Calculated properties

Task: estimate the rSCAN result for Ta3Nb2VAsP5 [Cm] (remark: doubtful: it includes the strain energy of another functional's geometry).
Answer: energy of formation -1.0 eV per atom

Task: estimate the PBE result for Cd3HgSeTe3 [Cm].
Answer: energy of formation -0.4 eV per atom

Task: estimate the r2SCAN result for As3 Ga6 P2 Sb1 [Cm] (remark: doubtful: it includes the strain energy of another functional's geometry).
Answer: energy of formation -0.4 eV per atom

Q: What does rVV10 give for Al1 Sb1 [F-43m]?
A: The energy of formation is -0.2 eV per atom.
When Al1 Sb1 (F-43m) is measured, the formation enthalpy is -50.4 kJ/mol.

Q: What does rSCAN give for Ge3 Pb1 [Cmcm] (remark: doubtful: it includes the strain energy of another functional's geometry)?
A: The energy of formation is 0.1 eV per atom.

Task: estimate the vdW-DF-cx result for a 2D sheet of Ge1 Sb4 Se8 Sn1 [Cm] (1 monolayer) (remark: doubtful: it includes the strain energy of another functional's geometry).
Answer: energy of formation -0.2 eV per atom

Task: estimate the PBEsol result for Ag1 Cu1 Ti4 [P4/mmm].
Answer: energy of formation -0.1 eV per atom

Q: What does PBE give for Ga1 O3 Sc1 [R32] (remark: doubtful: it includes the strain energy of another functional's geometry)?
A: The energy of formation is -2.6 eV per atom.

Q: What does MACE-MPA-0+D3(BJ) (machine-learned potential) give for Cd1 Li2 O4 Si1 [C2221]?
A: The energy of formation is -2.4 eV per atom.

Q: What does PBE give for Ba5 Si3 [P4/ncc]?
A: The energy of formation is -0.3 eV per atom.
In experiments on it, the formation enthalpy is -339.2 kJ/mol (powder, Knudsen effusion vapour pressures).

Q: What does r2SCAN+D3(BJ) give for wurtzite AlN [P63mc] (remark: doubtful: it includes the strain energy of another functional's geometry)?
A: The energy of formation is -1.7 eV per atom.
As measured, it has a formation enthalpy of -318 kJ/mol (hexagonal, 298.15 K).

Q: What does revPBE+D3 give for B3 In1 N2 P2 [P21/m] (remark: doubtful: it includes the strain energy of another functional's geometry)?
A: The energy of formation is 0.1 eV per atom.

Task: estimate the RPBE result for pyrite-type PtBi2 (remark: doubtful: it includes the strain energy of another functional's geometry).
Answer: energy of formation -0.1 eV per atom

Q: What does PBEsol+D3 give for MgSiN2 [P3m1] (remark: doubtful: it includes the strain energy of another functional's geometry)?
A: The energy of formation is -1.0 eV per atom.

Q: What does PBE+D3(BJ) give for S2 Ta1 [R-3m]?
A: The energy of formation is -1.2 eV per atom.
In experiments on S2 Ta1 (phase not stated), the formation enthalpy is -354 kJ/mol (298.15 K).

Task: estimate the MACE-MPA-0+D3(BJ) (machine-learned potential) result for ordered BaSe1.5S0.5 [Pc].
Answer: energy of formation -1.5 eV per atom

Task: estimate the r2SCAN result for Ge1 Mo1 Si1 [I4mm] (remark: doubtful: it includes the strain energy of another functional's geometry).
Answer: energy of formation -0.3 eV per atom

Task: estimate the MACE-MPA-0 (machine-learned potential) result for Ta1 W1 [C2/m].
Answer: energy of formation -0.1 eV per atom

Task: estimate the PBE result for zinc-blende Si0.5Ge0.5.
Answer: energy of formation 0.0 eV per atom

Task: estimate the PBEsol result for Cd2 Pb1 S5 Sn2 [I4/mmm].
Answer: energy of formation -0.5 eV per atom

Q: What does PBE+D3 give for Ca1 I6 Mg2 [C2/m] (remark: doubtful: it includes the strain energy of another functional's geometry)?
A: The energy of formation is -1.5 eV per atom.

Q: What does PET-OMat-S (machine-learned potential) give for Co2 Mn1 Pd1 [P4mm]?
A: The energy of formation is 0.0 eV per atom.

Q: What does MACE-MPA-0+D3(BJ) (machine-learned potential) give for S4 Se2 Sn3 [P-3m1]?
A: The energy of formation is -0.5 eV per atom.

Q: What does PBE give for Be1 S4 Zn3 [P-43m]?
A: The energy of formation is -0.8 eV per atom.

Q: What does PBE give for Cd2 Ga2 Ge1 O8 Zn1 [Cm]?
A: The energy of formation is -1.4 eV per atom.

Q: What does MACE-MPA-0 (machine-learned potential) give for Al4 Cu3 Ni1 [Im-3m]?
A: The energy of formation is -0.3 eV per atom.

Task: estimate the revPBE result for Mo3 N4 Ta1 [P-6m2].
Answer: energy of formation -0.4 eV per atom

Task: estimate the vdW-DF-C09 result for Al1 Ga1 Mn1 Se4 [R3m] (remark: doubtful: it includes the strain energy of another functional's geometry).
Answer: energy of formation -0.5 eV per atom

Task: estimate the PBEsol result for Al2 Co1 Ni1 [P4/mmm] (remark: doubtful: it includes the strain energy of another functional's geometry).
Answer: energy of formation -0.6 eV per atom

Task: estimate the SevenNet-0 (machine-learned potential) result for Ag2 Cu1 Sn1 [Pmn21].
Answer: energy of formation 0.0 eV per atom

Task: estimate the SevenNet-l3i5 (machine-learned potential) result for D019 YAl3 [P63/mmc].
Answer: energy of formation -0.5 eV per atom
Experiment gives it a formation enthalpy of -185.6 kJ/mol, or -0.4809 eV/atom (Calvet calorimetry).

Task: estimate the r2SCAN result for Nb3 Ti1 Zr2 [P-6m2].
Answer: energy of formation 0.2 eV per atom